First-principles data

| Compound | Symmetry | System | Functional | Remark | Result | expt. |
|---|---|---|---|---|---|---|
| ZrS2 | P42/nmc | - | HSE06@PBE | - | calculated smallest direct gap 1.979 eV | - |
| LiNbO3-type TiMgO₃ | #161 | - | DFT-PBEsol | - | elastic Debye temperature 708.6 K | TiMgO3 (R-3): Debye temperature 687 K (from elastic constants, from the density and sound velocities measured by Liebermann) |
| AlNa₃P₂ | #15 | - | HSE06@PBE | - | calculated band gap 2.2 eV | - |
| ordered Zr₀.₅Ti₀.₅Pb | #51 | - | DFT (LDA) | - | density of states within about 0.4 eV of the Fermi level 0.683 states/eV per atom | - |
| ordered PbS₀.₅Se₀.₅ | #166 | initially R3̄m | DFT (r2SCAN) | - | lattice constant a 4.297 Å; lattice constant c 21.04 Å; density 7.780 g/cm³; mean distance to the nearest neighbour 3.020 Å; shortest distance from Pb to another atom 3.001 Å | - |
| TiZrN | #31 | - | PET-OMAD-S (machine-learned potential) | - | formation energy -1.4 eV per atom | - |
| vacancy-ordered double perovskite SnCs₂Cl₆ | - | - | DFT (LDA) | - | shear modulus (Hill average) 9.90 GPa; Young's modulus (Hill average) 25.37 GPa; elastic constant C11 28.71 GPa; elastic constant C12 14.67 GPa; elastic constant C44 12.46 GPa | - |
| Ag₅Ba | #191 | constrained to the BaSn₅ lattice | DFT-PBE | without LO-TO splitting | highest zone-center phonon frequency 120 cm⁻¹ | - |